CTaTe2V (P3m1, no. 156)
functional: rVV10
mean atomic volume: 19.3 A^3/atom

AsMg2O6Y (R3, no. 146), R3 order with 23% unlike pairs
functional: MACE-MPA-0 (machine-learned potential)
relative energy vs. the R3 ordering with 100% heteroatomic pairs: 5.948 meV/atom

Al5As3P2 (I-4m2, no. 119), at 4 GPa
functional: GGA-PBEsol
strong-absorption onset (α = 10 μm⁻¹): 3.194 eV
R at 589 nm: 30.23 %
refractive index n (λ = 589 nm): 3.443
k (589 nm): 0.002
refractive index n (λ = 193 nm): 1.140
k (193 nm): 2.675

Co2Ag3Al2 (C2/m)
functional: r²SCAN
lattice parameter a: 8.969 Å
unit-cell parameter b: 2.848 Å
unit-cell parameter c: 7.815 Å
ρ: 8.245 g cm⁻³
mean NN distance: 2.515 Å
β (conventional cell): 91.60 degrees

Ag3Cr (I4/mmm, no. 139)
functional: DFT-LDA
calculated band gap Eg: 0.00 eV

C18H10S4 (P-1, no. 2)
functional: B3PW91
calculated band gap Eg: 1.92 eV

orthorhombic antiperovskite Ca3OSi (Pnma, no. 62), -2.25% uniaxial strain along [100]
functional: GGA-PBEsol
mean atomic volume: 20.0 A^3/atom
experiment: unstrained Ca3OSi (Pnma): volume = 20.98 Å³/atom (diffraction)

NbAl2 (P6422)
functional: r2SCAN+SOC
electronic density of states near the Fermi level (within about 0.2 eV): 0.706 states/eV per atom

HfS6Zr2 (P-31m, no. 162), on the lattice of HfTi2S6
functional: LAK
calculated band gap Eg: 0.92 eV

La2Cu2AlGa5 (Amm2), -2.4% uniaxial strain along [001]
functional: HSE
mean atomic volume: 19.2 A^3/atom

AuIn5Pd3Sn3 (Cm, no. 8), on the lattice of Cu3AuIn5Sn3
functional: r²SCAN
calculated band gap Eg: 0.00 eV

Ga7N2P5 (I-4m2, no. 119)
functional: LAK
enthalpy of formation: -0.43 eV/atom

InMn2O6Ta (R3, no. 146)
functional: HISS
remark: doubtful: differences from other cells or methods may come from unequal k-meshes, smearings or other settings
maximum spin magnetic moment on a single atom: 4.426 μB

AlCu6Ni (P4/mmm, no. 123)
functional: r²SCAN
calculated band gap Eg: 0.00 eV

AgCuSb2Se4 (Pmn21, no. 31), on the lattice of CuAgSb2S4
functional: HSE
calculated band gap Eg: 1.05 eV

chalcopyrite As2GeMg, at 0.5 GPa
functional: DD-PBE0
calculated lowest direct bandgap: 1.233 eV

Al2GaO6Sc (P-3m1, no. 164)
functional: r²SCAN
enthalpy of formation: -3.14 eV/atom

MoPt5 (P4/mmm, no. 123), on the lattice of CrPt5
functional: MS1
electronic density of states near the Fermi level (within about 0.2 eV): 1.075 states/eV per atom

NbNi2Si2Ta (Pmn21, no. 31), at 12 GPa
functional: r²SCAN
calculated band gap Eg: 0.00 eV

Co12NbTaTi2 (P4/mmm, no. 123), +1.6% uniaxial strain along [100], other dimensions held
functional: SevenNet-0 (machine-learned potential)
strain energy per atom: 2.130 meV/atom
uniaxial stress (tension positive): 3.513 GPa

Cr3Ge2Mo3 (R32, no. 155)
functional: GGA-PBEsol
mean atomic volume: 13.3 A^3/atom

CrB-type BNb (Cmcm, no. 63), -2% uniaxial strain along [100]
functional: r²SCAN
mean atomic volume: 11.3 A^3/atom
experiment: unstrained BNb (Cmcm): volume = 11.39 Å³/atom (diffraction)

Pd5Ag2Sb (I4/mmm)
functional: r²SCAN
ρ: 11.18 g cm⁻³
mean NN distance: 2.786 Å
lattice parameter a: 4.123 Å
unit-cell parameter c: 15.19 Å
mean Sb-site bond distance (CN = 12): 2.821 Å

CuPt5 (Cmmm, no. 65)
functional: SevenNet-l3i5 (machine-learned potential)
mean atomic volume: 15.1 A^3/atom

Sb4Sc2Zn (P-4m2, no. 115), +1.6% biaxial strain in the (001) plane, other dimensions held
functional: vdW-DF2
remark: doubtful
strain energy per atom: 5.047 meV/atom

As2In4NP (P3m1, no. 156), at 2 GPa
functional: MVS
electronic density of states near the Fermi level (within about 0.2 eV): 0.041 states/eV per atom

In2S4Sc (Imma, no. 74)
functional: r²SCAN
electronic density of states near the Fermi level (within about 0.4 eV): 0.400 states/eV per atom

Al2Ti2W (C2/m, no. 12), +2.4% biaxial strain in the (001) plane
functional: GGA-PBEsol
mean atomic volume: 16.2 A^3/atom

Al4N2PAs (R3m), +3.6% biaxial strain in the (11-20) plane
functional: HSE
electronic density of states near the Fermi level (within about 0.2 eV): 0.049 states/eV per atom

Pt7Ni (I4/mmm)
functional: r²SCAN
remark: not the ground state
enthalpy of formation: -0.04 eV/atom

FeIr2 (C2/m, no. 12), spins parallel
functional: DFT-LDA
remark: doubtful
mean atomic volume: 12.7 A^3/atom

Pd5Pt3 (I-4m2, no. 119)
functional: GGA-PBEsol
electronic density of states near the Fermi level (within about 0.2 eV): 1.845 states/eV per atom